DFT results

Compound  Symmetry  Case  experiment  Functional  Remark  Result
cubic NiVP  F-43m, #216  -  -  PBE  -  average DOS within approximately ±0.2 eV of the Fermi level 0.878 states/eV per atom; average vF 1.678 10⁵ m/s; spin polarisation of the electronic states near the Fermi level 64.16 %; highest spin moment of any atom 1.515 Bohr magnetons
rhombohedral Ti2BiLaO6  R32, #155  -  -  MACE-MPA-0 (machine-learned potential)  without LO-TO splitting  highest optical phonon frequency at Γ 547 cm^-1
orthorhombic trisilver arsenide  Pmm2, #25  -1% isotropic strain within the (001) plane  -  optB86b-vdW  -  average DOS within approximately ±0.2 eV of the Fermi level 0.318 states/eV per atom; average vF 7.296 10⁵ m/s; strain energy per atom 1.029 meV/atom; average of the two in-plane principal stresses (tension taken as positive) -0.987 GPa
monoclinic Al2Ga2InAs5  Cm, #8  uniaxially strained by +1% along [010]  -  PBE  -  conduction-band effective mass 0.04 m_e
orthorhombic V2GeO4F2  Pnma, #62  +1% isotropic strain within the (100) plane  -  r2SCAN  -  highest spin moment of any atom 1.507 Bohr magnetons; strain energy per atom -11.54 meV/atom; average of the two in-plane principal stresses (tension taken as positive) 1.627 GPa
HfSnO4  Cmmm  +3% uniaxial strain along [100]  -  PBE  -  strain energy per atom 10.29 meV/atom; uniaxial stress (+ tensile, − compressive) 8.737 GPa
tetragonal lithium calcium orthosilicate  I-42m, #121  7.5 GPa  Li2CaSiO4 (I-42m) at ambient pressure: volume 10.33 Å³/atom (diffraction)  PBEsol  -  atomic volume 9.5 Å^3/atom
Sr2BiTaO6  P4/mmm  at 3 GPa  -  PBE  -  average DOS within approximately ±0.2 eV of the Fermi level 0.098 states/eV per atom
MoWS2Se2  -  sheet  -  PET-OMat-S (machine-learned potential)  without LO-TO splitting  highest optical phonon frequency at Γ 396 cm^-1
rhombohedral AlInSc3N5  R3m, #160  +3.6% biaxial strain in (0001), no Poisson relaxation  -  LDA  -  strain energy per atom 44.89 meV/atom; average of the two in-plane principal stresses (tension taken as positive) 17.68 GPa
monoclinic ordered In0.75Al0.25N  Pm, #6  +0.75% isotropic strain within the (100) plane  -  PET-OMat-S (machine-learned potential)  -  atomic volume 14.7 Å^3/atom
Pb3Sn  R3m  -  -  PBEsol  doubtful: it includes the strain energy of another functional's geometry  ΔEf 0.26 eV per atom